1. gamma-Si3N4 [Fd-3m]: r2SCAN+D3(BJ)-ATM mean atomic volume 8.2 Å^3/atom; vs measured: Si3N4 (P63/m): volume = 10.39 Å³/atom (200 K, diffraction)
2. PdPtAs4 [P21/c]: PET-OMAD-S (machine-learned potential) mean atomic volume 17.9 Å^3/atom
3. Al4BaGe4Zr [P2/m, no. 10]: MACE-MPA-0 (machine-learned potential) mean atomic volume 22.0 Å^3/atom
4. In3S4Tl [I-42m, no. 121]: optB86b-vdW mean atomic volume 25.2 Å^3/atom
5. BiLiMg [F-43m, no. 216]: DFT-r2SCAN mean atomic volume 22.9 Å^3/atom
6. AlGaN4Sc2 [P3m1, no. 156]: DFT-PBEsol mean atomic volume 12.5 Å^3/atom
7. Ag2AlInTe4 [C2, no. 5]: DFT-r2SCAN mean atomic volume 32.3 Å^3/atom
8. GaLuO3 [Cm, no. 8]: MACE-MPA-0 (machine-learned potential) mean atomic volume 12.6 Å^3/atom
9. CSiSn2 [R3m, no. 160]: DFT (LDA) mean atomic volume 20.5 Å^3/atom
10. BiO6SbSr [P312, no. 149]: DFT-PBEsol mean atomic volume 15.3 Å^3/atom
11. NaCl-type SZn: PET-OMat-S (machine-learned potential) mean atomic volume 16.7 Å^3/atom; vs measured: SZn (10-layer polytype, P63mc): volume = 19.76 Å³/atom (diffraction)
12. Al4CuPt [Cmme, no. 67]: PET-MAD-S 1.6 (machine-learned potential) mean atomic volume 15.5 Å^3/atom
13. MoNbS4 [C2/m, no. 12]: PBE+D3(BJ) mean atomic volume 17.9 Å^3/atom
14. NbSSe3Te4W3 [Pm, no. 6]: optB88-vdW mean atomic volume 24.3 Å^3/atom
15. Ag4Au3In5 [Cm, no. 8]: DFT-PBEsol mean atomic volume 19.7 Å^3/atom
16. wurtzite BP: DFT (LDA) mean atomic volume 11.3 Å^3/atom; vs measured: BP (F-43m): volume = 11.77 Å³/atom (diffraction)
17. fcc Ni: DFT-PBEsol mean atomic volume 10.4 Å^3/atom; vs measured: volume = 10.94 Å³/atom (293 K, diffraction)
18. AlAsIn2P2 [I-4m2, no. 119]: DFT-PBEsol mean atomic volume 24.4 Å^3/atom
19. BaSrCa2F8 [P2/m]: DFT-PBEsol mean atomic volume 15.5 Å^3/atom
20. GeOs2Ru2Sn3 [P1, no. 1]: DFT-PBE mean atomic volume 17.4 Å^3/atom
21. CdGa2S4 [C2, no. 5]: SevenNet-0 (machine-learned potential) mean atomic volume 23.6 Å^3/atom; vs measured: CdGa2S4 (I-4): volume = 22.37 Å³/atom (diffraction)
22. cubic elpasolite CrF6KRb2: MACE-MPA-0 (machine-learned potential) mean atomic volume 18.6 Å^3/atom; vs measured: volume = 17.14 Å³/atom (diffraction)
23. B2 AlCo [Pm-3m, no. 221]: DFT-PBEsol mean atomic volume 11.2 Å^3/atom
24. Li3Mg5 [Im-3m, no. 229]: PET-MAD-S 1.6 (machine-learned potential) mean atomic volume 20.8 Å^3/atom